Computed values

When CoNiGe4 (space group R-3m, rhombohedral) (+1% axial strain along [0001] at fixed cross-section) is calculated with LDA, the electronic density of states near the Fermi level (within about 0.2 eV) is 0.325 states/eV per atom, the total energy per atom referenced to zero strain is 0.962 meV atom⁻¹ and the uniaxial stress (tension positive) is 1.899 GPa.

When IrSnO4 (space group Cmmm, orthorhombic) (+3% equibiaxial strain in (100)) is calculated with MACE-MPA-0 (machine-learned potential), the V/N is 13 Å³/atom.

When K2SnGeCl6 (space group Pm, monoclinic) is calculated with PBEsol (remark: doubtful), the hole conductivity effective mass (directional harmonic mean) is 0.740 m_0.

When double perovskite BYNO (+0.5% equibiaxial strain in (111)) is calculated with r2SCAN (remark: without LO-TO splitting), the highest Γ-point phonon frequency is 801 cm⁻¹. Experimentally, unstrained Ba2YNbO6 (Fm-3m) has a highest zone-centre phonon of 806 cm⁻¹ (powder, Raman).

When GaAl3N4 (space group Cm) (-2.25% biaxial strain in the (001) plane, other dimensions held) is calculated with PBEsol, the mean nearest-neighbor separation is 1.869 Å, the shortest N–neighbor distance in the first coordination shell is 1.857 Å and the longest center-to-vertex distance in the N coordination polyhedron is 1.923 Å.

When In2Ga3AsN4 (space group P1, triclinic) (under uniaxial strain of +0.8% in the [001] direction) is calculated with PBEsol, the total energy per atom referenced to zero strain is 0.515 meV atom⁻¹ and the uniaxial stress (tension positive) is 1.393 GPa.

We ran HSE06@PBE on Mg2CdCaSe4 (space group Cm) and found that its theoretical direct band gap is 2.804 eV.

We ran PET-MAD-S 1.6 (machine-learned potential) on alpha-PbO2-type stannic oxide (-1% equibiaxial strain in (010)) and found that its total energy per atom referenced to zero strain is 2.582 meV atom⁻¹ and its average of the two in-plane principal stresses (tension taken as positive) is -3.385 GPa.

When BFN (space group P4/mmm, tetragonal) (under uniaxial strain of +3.6% in the [001] direction) is calculated with r2SCAN (remark: not the ground state), the electronic density of states near the Fermi level (within about 0.2 eV) is 0.166 states/eV per atom, the spin polarization ratio near the Fermi energy is -64.63 %, the maximum atom-resolved spin moment is 3.768 Bohr magnetons, the total energy per atom referenced to zero strain is 7.902 meV atom⁻¹ and the uniaxial stress (tension positive) is 4.883 GPa.

We ran RPBE on alpha-silicon nitride (+1% equibiaxial strain in (0001)) and found that its average electron effective mass is 0.71 m_0. In experiments on Si3N4 (amorphous), the electron mass is 0.5 m_e (film, approximate value).

When B2NP (space group R3m, rhombohedral) ((0001)-plane biaxial strain: +2%, cell clamped out of plane) is calculated with LDA (remark: without LO-TO splitting), the highest Γ-point phonon frequency is 1009 cm⁻¹.

We ran WC on ZrTi3Si4 (space group Pmmm) and found that its V/N is 15 Å³/atom.

We ran PBE on TaWSi2C4 (space group P3m1, trigonal) and found that its electronic density of states near the Fermi level (within about 0.2 eV) is 0.407 states/eV per atom.

When sodium nitride (space group P63/mmc, hexagonal) is calculated with PBEsol (remark: doubtful: the cell is unstable against strain in DFT), the incompressibility is 34 GPa.

When a sheet of TiSnS4 (both in-plane lattice constants changed by +1.2%) is calculated with PBEsol (remark: doubtful: the gap is so narrow that the bands may be crossed or inverted), the theoretical direct band gap is 0.676 eV.

We ran LDA on MgSc4CdAl2 (space group R-3m, rhombohedral) (-1% equibiaxial strain in (10-10)) and found that its V/N is 19 Å³/atom.

We ran PBEsol on Ta3SiC4 (space group P-43m, cubic) (+3% axial strain along [001] at fixed cross-section) and found that its electronic density of states near the Fermi level (within about 0.2 eV) is 0.573 states/eV per atom, its total energy per atom referenced to zero strain is 10.43 meV atom⁻¹ and its uniaxial stress (tension positive) is 8.494 GPa.

When BaSiN2 (space group P-6m2, hexagonal) (in the unit cell of PbSiN2) is calculated with PBEsol, the electronic density of states near the Fermi level (within about 0.2 eV) is 0.616 states/eV per atom and the Fermi-surface average of vF is 4.304 10⁵ m/s.

We ran PBEsol on 4H-silicon carbide (under uniaxial strain of +1.6% in the [1-100] direction) and found that its length of lattice vector a is 3.113 Å, its c lattice constant is 10.06 Å, its D_calc is 3.186 g/cm^3, its mean nearest-neighbor separation is 1.890 Å, its shortest Si–neighbor distance in the first coordination shell is 1.889 Å and its longest center-to-vertex distance in the Si coordination polyhedron is 1.903 Å. Experimentally, unstrained SiC (4H, P63mc) has a = 3.08 Å (may contain about 1 at% Al, X-ray diffraction) and a density of 3.16 g/cm³.

When WReS4 (space group P-6m2, hexagonal) is calculated with LDA, the E_f is -0.9 eV/atom.

When CdPbSe2 (space group P4/mmm, tetragonal) (at a pressure of 4 GPa) is calculated with PBE, the length of lattice vector a is 4.150 Å, the c lattice constant is 5.851 Å, the D_calc is 7.869 g/cm^3, the mean nearest-neighbor separation is 2.925 Å and the mean Se-site bond distance (CN = 6) is 2.932 Å.

We ran HSE06@PBE on Ga2AlAs3 (space group P3m1) and found that its theoretical energy band gap is 1.5 eV.

We ran HSE06@PBE on CdZnTe2 (space group P3m1, trigonal) and found that its theoretical direct band gap is 1.464 eV.

We ran EAM (force field) on Ni3Fe (space group I4/mmm) (+0.75% uniaxial strain along [110]) and found that its V/N is 11 Å³/atom. In the lab, unstrained Ni3Fe (Pm-3m) shows a volume of 11.14 Å³/atom (diffraction).